[DFT-HSE06] orthorhombic LiFeSiO4 (space group Pnma, No. 62): ΔEf = -2.37 eV per atom
[DFT-r2SCAN] monoclinic TiV4W8Hg2 (space group P21/m, No. 11): mass density = 14.53 g cm⁻³, energy relative to competing phases = 12 meV/atom, energy of cohesion = 5.95 eV per atom, density of states at the Fermi level = 0.43 per eV per atom
[DFT-r2SCAN] tetragonal Pt2CuGa (space group I4/mmm, No. 139): magnetization M = 0.00 μB/atom
[DFT-r2SCAN] trigonal Li2Mg3SnP4 (space group P-3m1, No. 164): bulk modulus K = 43 GPa
[r2SCAN+rVV10] 2H-gallium antimonide(10-10) slab: surface energy = 0.59 J m⁻²
[DFT-r2SCAN] La2GaN3 (space group C2/c): average volume per atom = 15.6 Å³ per atom
[DFT-r2SCAN] rhombohedral Fe9Sn7 (space group R-3m, No. 166): ΔEf = 0.07 eV per atom
[DFT-HSE06] monoclinic Cu2Ga2GeSiS8 (space group C2, No. 5): ΔEf = -0.64 eV per atom
[r2SCAN+U] PrNiO3 perovskite (space group Pnma, No. 62): ΔEf = -2.42 eV per atom
[DFT-PBEsol] tetragonal LaCo3Al3 (space group P4/nmm, No. 129), compare: mixture: PBEsol equilibrium volume = 14.87 Å³ per atom, E_f (PBEsol) = -0.488 eV per atom, largest magnetic moment on any atom in GGA-PBEsol = 0.00 μ_B
[DFT-r2SCAN] orthorhombic NbMo3B5 (space group Cmcm, No. 63): bulk modulus K = 315 GPa
[DFT-r2SCAN] triclinic LiMoO2 (space group P-1, No. 2): ΔEf = -2.11 eV per atom
[DFT-r2SCAN] Sr18Ni9O35 (space group Immm): ΔEf = -2.22 eV per atom
[DFT-r2SCAN] ZnGeN2 (space group P-62m): bulk modulus K = 154 GPa
[DFT-r2SCAN] beta-bismuth niobate(012) slab: surface energy = 0.65 J m⁻²
[HSE06+D3] rhombohedral CaHfGe2Se6 (space group R3, No. 146): magnetization M = 0.00 μB/atom
[DFT-r2SCAN] spinel MgIn2O4 (space group Fd-3m): average volume per atom = 12.8 Å³ per atom
[DFT-r2SCAN] monoclinic Cs13LiMgGe16 (space group P21/c, No. 14): magnetization M = 0.00 μB/atom
[DFT-r2SCAN] hexagonal Ti2P3(0001) slab (space group P63/mmc, No. 194): surface energy = 1.00 J m⁻²
[DFT-r2SCAN] tetragonal lanthanum oxybromide (space group I4/mmm, No. 139): average volume per atom = 27.7 Å³ per atom [expt.: LaOBr (P4/nmm): volume 21.07 Å³/atom (diffraction)]
[DFT-r2SCAN] hexagonal manganese monogermanide(10-10) slab (space group P63/mmc, No. 194): work function = 4.72 eV
[r2SCAN+rVV10] monoclinic AgZn3Pd(PO4)3 (space group C2/c, No. 15): mass density = 5.24 g cm⁻³, energy relative to competing phases = 4 meV/atom, energy of cohesion = 4.79 eV per atom
[r2SCAN+rVV10] Li3Cd4SbTe8 (space group P-4): shear modulus of elasticity = 10 GPa, E-modulus = 26 GPa
[DFT-r2SCAN] trigonal CaMg2As2 (space group P-3m1, No. 164): ΔEf = -1.14 eV per atom